Calculated properties

When unstrained MoP (P-6m2) is measured, the band gap is 0 eV (a metal, no gap). WC-type molybdenum phosphide (+1.12% shear strain between [1-100] and [11-20]) was studied in GGA-PBE, where its calculated band gap equals 0.00 eV.
Within PET-OMAD-S (machine-learned potential), trigonal B2AsSb in P3m1 (-2.4% biaxial strain in the (0001) plane, other dimensions held) is found to have a min. optical phonon freq. at Γ (imag. as negative) of 97.01 cm^-1.
hcp cadmium was studied in GGA-PBEsol, where its min. optical phonon freq. at Γ (imag. as negative) equals 36.45 cm^-1.
Co3PdSi4 in R3 (+1% uniaxial strain along [0001]) was studied in GFN1-xTB (tight binding), where its atomic volume equals 12.3 Å3/atom.